First-principles data

1. Zr2SnSiO8 in I-4m2: MACE-MPA-0 (machine-learned potential) Voigt–Reuss–Hill shear modulus 62.81 GPa, VRH-averaged elastic modulus E 169.9 GPa, stiffness matrix element C11 310.3 GPa, stiffness matrix element C12 89.49 GPa, stiffness matrix element C13 138.9 GPa, stiffness matrix element C33 403.8 GPa
2. Cs2AgAuO2 in C2/m, 1/1 superlattice: SevenNet-0 (machine-learned potential) cell volume per atom 32 Å³/atom
3. BiSbSeTe2, ultrathin sheet: PBE+D3(BJ) calculated E_g^dir 1.074 eV
4. NbSF2 in P4/mmm: PET-MAD-S 1.6 (machine-learned potential) Voigt–Reuss–Hill shear modulus 42.18 GPa, VRH-averaged elastic modulus E 111.6 GPa, stiffness matrix element C11 246.5 GPa, stiffness matrix element C12 24.56 GPa, stiffness matrix element C13 18.16 GPa, stiffness matrix element C33 339.3 GPa
5. BInP2 in P-4m2: PBEsol (remark: doubtful: the gap is so narrow that the bands may be crossed or inverted) calculated E_gap 0.0 eV
6. Hg2Zn2TeSSe2 in P3m1, 3/3 superlattice: Stillinger-Weber (force field) bulk modulus B_0 67 GPa
7. WB4 in Immm: PBEsol cell volume per atom 8 Å³/atom [experiment: WB4 (P63/mmc): volume = 7.42 Å³/atom (diffraction)]
8. GeSe, ultrathin sheet, bilayer, 180° twist, Ge on top of Ge: LDA (remark: doubtful) electron affinity 4.8 eV